DFT results

2H-gallium phosphide was studied in GGA-PBEsol, where its minimum optical phonon frequency ω_min at the Γ point (imaginary modes negative) equals 74.40 cm^-1.
hexagonal cadmium selenide (uniaxial ε_[0001] = +1%, ε⊥ = 0) was studied in PET-OMat-S+D3(BJ) (machine-learned potential), where its strain energy equals 0.719 meV atom⁻¹ and its uniaxial stress (+ tensile, − compressive) equals 0.799 GPa.
Within GGA-PBE, BST50 (BaSrTi2O6) (Fm-3m) (uniaxial [001] strain of -2%) is found to have a density ρ of 5.502 g/cc, an average nearest-neighbour interatomic distance of 2.144 Å, a d_min(O–first shell) of 1.955 Å, a maximum first-shell O–neighbour separation r_max of 2.005 Å and a mean ε_trans of 0.529 %.
titanium dioxide-II (Pbcn) (uniaxial [001] strain of +1.6%) was studied in MACE-MPA-0 (machine-learned potential), where its cell volume per atom equals 10.6 Å^3/atom. Experimentally, unstrained TiO2 (P42/mnm) has a volume of 10.41 Å³/atom (diffraction).
RbIF2 (R-3m) was studied in GGA-PBEsol, where its cell volume per atom equals 24.4 Å^3/atom.
ordered Cd0.25Zn0.75S (P3m1) was studied in GGA-PBE, where its a-axis length equals 3.925 Å, its c equals 12.96 Å, its density ρ equals 4.194 g/cc and its average nearest-neighbour interatomic distance equals 2.379 Å.
Within LDA, YSc3InN5 (Cm) is found to have an electron effective mass m* of 0.37 m₀.
Within HSE06@PBE, Cs2PbGeI6 (Fm-3m) ((001)-plane biaxial strain: +1%) is found to have a calculated E_gap of 1.21 eV.
Within SevenNet-l3i5 (machine-learned potential), CuAu-ordered InGaSb2 (P-4m2) is found to have a formation energy of -0.12 eV atom⁻¹.
Within PBE+D3(BJ), beta-brass (CuZn) (Pm-3m) is found to have a calculated E_gap of 0.00 eV. When CuZn (Pm-3m) is measured, the band gap is 0 eV (metallic, no gap).
Within GGA-PBEsol, CrTiNbN3 (P3m1) ((11-20)-plane biaxial strain: +1%) is found to have a strain perpendicular to the (11-20) plane of -0.687 %.
Within GGA-PBEsol, LaYSc2O6 (Fm-3m) is found to have an electron effective mass m* of 0.56 m₀.
Within vdW-DF-cx, Cu3Au-type MnPd3 is found to have a magnetic moment of 1.12 μB/atom.
manganese(II) sulfide (MnS) (P6_3/mmc) (15 GPa) was studied in HSE06, where its magnetic moment equals 0.00 μB/atom.
ordered Sc0.5Al0.5N (P-4m2) was studied in GGA-PBEsol, where its cell volume per atom equals 12.3 Å^3/atom.
ordered Sc0.5In0.5N (R-3m) ((0001)-plane biaxial strain: -1%) was studied in HSE06, where its calculated E_gap equals 2.08 eV.
Within PET-OMat-S+D3(BJ) (machine-learned potential), MgSnN2 (P3m1) is found to have a G_Hill of 60.13 GPa, an E_VRH of 154.6 GPa, an elastic constant C11 of 221.5 GPa, an elastic constant C12 of 93.46 GPa, an elastic constant C13 of 63.28 GPa and an elastic constant C33 of 201.0 GPa.
Within optB88-vdW, Mg2ZnO3 (I4/mmm) (+0.8% biaxial strain in the (001) plane) is found to have a cell volume per atom of 9.9 Å^3/atom.
In2Ga2AsSb3 (R3m) was studied in MACE-MPA-0 (machine-learned potential), where its cell volume per atom equals 31.3 Å^3/atom.
An isolated sheet of MgSn3O4 was studied in LAK, where its direction-averaged hole mass mh (harmonic mean) equals 7.584 m₀.
Within GFN1-xTB (tight binding), C3GeSi6 (R3m) (remark: without LO-TO splitting) is found to have an ω_max(Γ) of 712 cm^-1.
Within r²SCAN, MnCo3Ni (R3m) (at 4 GPa) is found to have a DOS near EF (about ±0.2 eV) of 0.920 states/eV per atom, a spin polarisation in the vicinity of the Fermi level of -45.39 % and a largest atomic spin magnetic moment of 2.656 Bohr magnetons.
WPb2 (P6_222) ((0001)-plane biaxial strain: -2%) was studied in GGA-PBEsol, where its cell volume per atom equals 21.2 Å^3/atom.
BiSb3Se6 (R3m) was studied in PBE+D3(BJ), where its density ρ equals 6.517 g/cc, its average nearest-neighbour interatomic distance equals 2.850 Å, its a-axis length equals 4.054 Å, its c equals 56.28 Å and its mean radius of the first coordination shell around the selenium site equals 2.909 Å.